Calculated properties

At the r2SCAN level, hexagonal Rh2Sn [#194] shows an enthalpy of formation of -0.32 eV atom⁻¹.

At the r2SCAN+rVV10 level, CsPS3 [R3] shows a magnetization M of 0.00 Bohr magnetons per atom.

At the r2SCAN level, cubic Pb2CoTaO6 [#225] shows a modulus of elasticity in shear of 104 GPa and an E of 265 GPa.

According to r2SCAN+rVV10, MgCdS2 [Cmmm] has an enthalpy of formation of -1.18 eV atom⁻¹.

According to r2SCAN+U, tetragonal CrRhSbO6 [#102] has an enthalpy of formation of -1.66 eV atom⁻¹.

According to r2SCAN, orthorhombic MgIr5B3 [#44] has an enthalpy of formation of -0.26 eV atom⁻¹.

At the r2SCAN+rVV10 level, rhombohedral RbLuSe2 [#166] shows a density of 6.01 g/cm³, an E_compound − E_competing phases of -187 meV/atom and a crystal binding energy relative to isolated atoms of 4.68 eV atom⁻¹.

According to r2SCAN, cubic GdPt6Tl [#225] has a magnetization M of 0.88 Bohr magnetons per atom.

According to a test of r2SCAN's magnetic order (no splitting calculated), LiLa2ReO6 [P21/c] has a mean altermagnetic spin-splitting energy calculated with the HSE06 hybrid functional of 0.000 eV.

According to HSE06, LiSr3BeAs3 [P21/m] has a computed direct gap Eg^dir of 1.84 eV.

According to r2SCAN+rVV10, tetragonal Li2Tl2HfSe4 [#134] has an enthalpy of formation of -1.05 eV atom⁻¹.

At the r2SCAN level, trigonal Li3Mg3As2P [#156] shows an enthalpy of formation of -0.89 eV atom⁻¹.

At the r2SCAN+U level, orthorhombic Mn2(CO3)(SeO3) [#26] shows a volume of 11.6 Å³ per atom.

At the r2SCAN level, monoclinic Na2BeGeO4 [#7] shows a magnetization M of 0.00 Bohr magnetons per atom.

According to PBEsol, LiNi2H2 [P-3m1] has a magnetization M of 0.00 Bohr magnetons per atom.

According to PBE, tetragonal LaNi2O4 [#88] has a maximum on-site magnetic moment of 0.40 μ_B, a magnetic polarization J of 0.14 T, an abs((N_↑ − N_↓)/(N_↑ + N_↓)) at EF of 100 % and an energy gain of the FM state over the most stable alternative spin configuration of 15 meV per magnetic atom.

At the PBE level, triclinic Li2Mn3Si2O8 [#1] shows an enthalpy of formation of -2.09 eV atom⁻¹.

According to r2SCAN, cubic Li2PtGe [#216] has an enthalpy of formation of -0.66 eV atom⁻¹.

At the r2SCAN level, hexagonal LiLaGe [#189] shows a density of 5.05 g/cm³, an E_compound − E_competing phases of -61 meV/atom, a crystal binding energy relative to isolated atoms of 3.91 eV atom⁻¹ and an electronic DOS g(EF) of 0.02 per eV per atom.

According to r2SCAN, Nb3AuH3 [Pm-3n] has an enthalpy of formation of -0.23 eV atom⁻¹.

According to HSE06+D3, α-palladium chloride [#58] has a computed band gap of 2.39 eV.

At the PBE level, chalcopyrite lithium thioindate shows a density of 3.30 g/cm³ and a crystal binding energy relative to isolated atoms of 3.46 eV atom⁻¹. In the lab, LiInS2 (orthorhombic, Pna21) shows a density of 3.54 g/cm³.

According to r2SCAN+rVV10, monoclinic silver thioantimonite (Ag3SbS3) [#9] has a volume of 22.1 Å³ per atom. In the lab, Ag3SbS3 (R3c) shows a volume of 21.91 Å³/atom (diffraction).

According to r2SCAN+U, trigonal Cr2WO6 [#149] has an enthalpy of formation of -2.24 eV atom⁻¹.

According to r2SCAN, orthorhombic TlTaO3 [#46] has a density of 9.53 g/cm³ and a crystal binding energy relative to isolated atoms of 6.19 eV atom⁻¹.

According to r2SCAN, ScNi [Cmcm] has an enthalpy of formation of -0.44 eV atom⁻¹. Measurements on ScNi (Pm-3m) find a formation enthalpy of -89.4 kJ/mol (powder, direct synthesis calorimetry).

At the r2SCAN+rVV10 level, K6Po2Te [P-62m] shows a density of 3.46 g/cm³, an E_compound − E_competing phases of -1 meV/atom and a crystal binding energy relative to isolated atoms of 2.55 eV atom⁻¹.

At the r2SCAN level, tetragonal YCo2Si2 [#139] shows an enthalpy of formation of -0.76 eV atom⁻¹.

At the an optimally tuned hybrid with spin-orbit coupling level, orthorhombic BaZn(CO3)2 [#19] shows a computed band gap of 8.20 eV.

According to r2SCAN+U, orthorhombic RbCoO2 [#40] has a volume of 18.3 Å³ per atom.

According to r2SCAN, Th2Ir2In [P4/mbm] has a volume of 23.1 Å³ per atom.

At the r2SCAN level, Ta5Pt2Ge [I4/mcm] shows an enthalpy of formation of -0.44 eV atom⁻¹.